Computed values

With LDA, we obtain for ferrous selenide [Fm-3m] (remark: not the ground state) a net magnetic moment of 1.44 μB/atom.

Calculations on SrBaRu2O6 [P4/mmm] (-0.5% biaxial strain in the (001) plane) with PBEsol yield a net magnetic moment of 0.34 μB/atom.

With r²SCAN, we obtain for BiMnPbO5 [C2/m] a net magnetic moment of 0.25 μB/atom.

With optB88-vdW, we obtain for MnZn [Pm-3m] a net magnetic moment of 1.40 μB/atom.

With PBEsol, we obtain for Fe₂LiNaF₆ [Amm2] (ferromagnetic order) a net magnetic moment of 0.80 μB/atom.

Calculations on Fe₃CoB₄ [Pm] (-3.6% biaxial strain parallel to (010)) with LDA (VWN) yield a net magnetic moment of 0.36 μB/atom.

Experiment gives Be12Cr (I4/mmm) a saturation moment per atom of 0.023 μB (Mn12Th type). With PBEsol, we obtain for Be12Cr [I4/mmm] a net magnetic moment of 0.11 μB/atom.

With r²SCAN, we obtain for tetragonal rutile vanadium(IV) oxide (-1.6% biaxial strain parallel to (100)) a net magnetic moment of 0.33 μB/atom.

With PBE, we obtain for Cu₅MgO₆ [P3m1] a net magnetic moment of 0.14 μB/atom.

Experimentally, MnLaSi2 (Cmcm) has a net moment of 0.45 μB/atom (extrapolated to infinite field, at 4.2 K, by magnetic measurements, on a polycrystal). Calculations on MnLaSi₂ [Cmcm] (-1% biaxial strain parallel to (010)) with PBE yield a net magnetic moment of 0.48 μB/atom.

With PBEsol, we obtain for Mn₄Mg₃O₇ [Immm] (-1.2% biaxial strain parallel to (100)) a net magnetic moment of 1.32 μB/atom.

With r²SCAN, we obtain for Mg3FeB8 [Cmmm] (+0.5% biaxial strain in the (001) plane) a net magnetic moment of 0.25 μB/atom.

Calculations on Ti4CrMoN6 [C2/m] with r²SCAN yield a net magnetic moment of 0.18 μB/atom.

Calculations on Cr₃MnAg₂O₈ [R3m] with r²SCAN yield a net magnetic moment of 0.79 μB/atom.

With PBE+U, we obtain for FeMn₃Na₄O₈ [P2/m] a net magnetic moment of 0.06 μB/atom.

Calculations on SrEuO₂ [P2/m] with HSEsol yield a net magnetic moment of 1.75 μB/atom.